compound & symmetry & system & experimental value & method & result \\
\hline
Pd2 Ti1 & No. 139 & +1% uniaxial strain along [100] & - & EAM (force field) & lowest optical phonon at the zone centre (negative if imaginary) 156.2 cm⁻¹ \\
CuAu-ordered copper indium disulfide & No. 115 & -1% biaxial strain in the (001) plane & unstrained CuInS2 (chalcopyrite, I-42d): band gap 1.55 eV (direct) & HISS & computed band gap 1.9 eV \\
Cd2 Mg1 O3 S1 Zn1 & No. 6 & - & - & DFT-PBEsol & computed band gap 0.4 eV \\
CrB-type niobium monoboride & - & +4.5% biaxial strain in the (010) plane & NbB (Cmcm): a = 3.297, b = 8.722, c = 3.165 Å (on the paper's own axes); unstrained NbB (Cmcm): density 7.5 g/cm³ & DFT-r2SCAN & lattice constant a 3.447 Å; lattice constant b 8.591 Å; lattice constant c 3.309 Å; density 7.030 g/cm³; mean distance to the nearest neighbour 2.212 Å; shortest distance from Nb to its first shell of neighbours 2.466 Å \\